{"compound": "rhombohedral CaZn(CO3)2", "space_group": "R-3, #148", "method": "HSE06", "computed minimum direct band gap [eV]": 7.12}
{"compound": "PbBiReO7", "space_group": "R-3", "method": "r²SCAN+rVV10", "computed band gap E_g [eV]": 1.85}
{"compound": "trigonal yttrium oxyfluoride", "method": "G0W0@r²SCAN, before the exciton", "one-shot GW bandgap before subtracting the exciton binding energy [eV]": 7.64}
{"compound": "Sc2Co", "space_group": "I4/mcm", "expt.": "volume = 19.04 Å³/atom (diffraction)", "method": "PBE", "volume per atom [Å3/atom]": 18.6}
{"compound": "ζ′-Au5Sn(01-12) slab", "method": "PBE", "workfunction [eV]": 4.91}
{"compound": "1T-TiTe2", "space_group": "P-3m1", "method": "r²SCAN+D4", "energy barrier for interlayer sliding [meV Å⁻²]": 2.74, "interlayer slip barrier (harder-to-shear interface if there are two) [meV Å⁻²]": 2.74}
{"compound": "beryllium-doped BP with a dopant concentration of 10^19 cm⁻³, grown at 800 °C and anion share 0.5", "method": "VASP (PBEsol)", "log10 of the hole concentration in cm⁻³": 18.87, "solid solubility as log10(atoms/cm³)": 18.82, "thermodynamic supersaturation [eV]": 0.0754}
{"compound": "cubic ThNi4In(110) slab", "space_group": "F-43m, #216", "method": "RPBE", "RPBE adsorption energy of O [eV]": -0.74}